Simulation summary

## ordered Mg0.5Cd0.5Te [R3m], -3% biaxial strain in the (0001) plane
PBE results
harmonic average of the effective mass of holes over crystal directions: 0.268 m_e

## magnesium cobaltite [Pmmn]
PET-OMAD-S (machine-learned potential) results
volume: 9.4 Å3/atom

## ZrSnS2Se2, two-dimensional (2D) nanosheet, +2% uniaxial strain along a shortest lattice vector, other dimensions held
PBEsol results
strain energy: 3.273 meV atom⁻¹
uniaxial stress as force per unit width (positive for tension): 1.322 N/m

## niobium molybdenum nitride (NbMo2N3) [P63/mmc]
LDA results
remark: doubtful: it includes the strain energy of another functional's geometry
total energy with respect to the P-3m1-ordered phase: 2.334 meV atom⁻¹

## ordered Mo0.5W0.5N [P3m1], +1% biaxial strain in the (10-10) plane
PBE results
volume: 10.3 Å3/atom

## barium strontium hafnium oxide (BaSrHf2O6) [Imm2], on the lattice of BaSrTi2O6
BLYP results
calculated Eg: 4.05 eV

## GeSe, sheet, +1.6% uniaxial strain in its plane, at right angles to a shortest lattice vector, other dimensions held
LAK results
remark: doubtful: the k-points may have missed a band edge, or a crossing of bands
electron effective mass m*: 0.33 m_e

## InGaN2 [P3m1], +1% biaxial strain in the (10-10) plane
GFN1-xTB (tight binding) results
lowest zone-centre optic mode frequency (negative when imaginary): 79.57 cm⁻¹

## zirconium cobalt nickel silicide (Zr2CoNiSi4) [Pm], +1.5% biaxial strain in the (001) plane, other dimensions held
CHGNet 0.3.0 (machine-learned potential) results
strain energy: 5.620 meV atom⁻¹
mean in-plane stress σ∥ (positive = tensile): 3.911 GPa

## ordered Mg0.75Zn0.25Se [C2/m]
PBEsol results
electron effective mass m*: 0.26 m_e

## zirconium niobium nitride (ZrNbN2) [I41/amd], +1% biaxial strain in the (001) plane
LDA results
calculated Eg: 0.00 eV

## ordered GaP0.5Sb0.5 [P3m1], on the lattice of In2PSb
vdW-DF-C09 results
average DOS within approximately ±0.2 eV of the Fermi level: 0.095 states/eV per atom

## Ag-Cu-Sn compound AgCuSn [I4/mmm]
PBE+D3(BJ) results
average DOS within approximately ±0.2 eV of the Fermi level: 0.315 states/eV per atom

## Co-In-Tl compound Co4InTl [P-6m2], at 4 GPa
r2SCAN results
average DOS within approximately ±0.2 eV of the Fermi level: 1.227 states/eV per atom
spin polarization P close to the Fermi level: -72.72 %
largest atomic spin magnetic moment: 1.914 μB

## β-BaCu2S2, -2% uniaxial strain along [100]
PBEsol results
cell parameter along the c axis: 12.51 Å
ρ: 6.028 g/cc
mean distance to the closest neighbouring atom: 2.522 Å
smallest first-neighbour distance of sulfur: 2.352 Å
first-shell S bond distance (max.): 2.369 Å
strain averaged over the two transverse directions: 0.483 %
measured: BaCu2S2 (I4/mmm): a = 3.907, c = 12.648 Å (film, grazing-incidence X-ray diffraction)

## AlInGa2Sb4 [Pm], -0.8% biaxial strain in the (001) plane
PBE results
a: 6.264 Å
b-axis lattice constant: 4.434 Å

## monoclinic indium monoselenide, +1.5% uniaxial strain along [010]
PBE+D3(BJ) results
first-shell Se bond distance (max.): 2.735 Å
strain averaged over the two transverse directions: -0.613 %

## lithium manganese gallium fluoride (Li2MnGaF7) [Imma]
r2SCAN results
magnetization M: 0.00 μB/atom

## LiAsBr4 [R-3m]
PET-MAD-S 1.6+D3(BJ) (machine-learned potential) results
K0: 37 GPa

## hafnium cadmium tin carbide (Hf4CdSnC2) [P-6m2]
TPSS results
remark: doubtful: it includes the strain energy of another functional's geometry
heat of formation: -0.76 eV per atom

## hcp Ag [P63/mmc]
RPBE results
volume: 18.7 Å3/atom
measured: volume 17.81 Å³/atom (diffraction)

## TiSn2S5Se [P3m1], +2.25% uniaxial strain along [0001]
MACE-MPA-0+D3(BJ) (machine-learned potential) results
volume: 22.2 Å3/atom

## silver chromium diselenide [R3m]
PBEsol results
ρ: 6.518 g/cc
mean distance to the closest neighbouring atom: 2.506 Å
a: 3.683 Å
cell parameter along the c axis: 20.68 Å
mean first-shell distance at the Se site: 2.577 Å
measured: a = 3.663, c = 21.154 Å (ordered low-temperature rhombohedral phase, 341 K, neutron powder diffraction)

## Fe2GaO4 [Imma], -0.5% biaxial strain in the (100) plane
PBEsol results
volume: 10.2 Å3/atom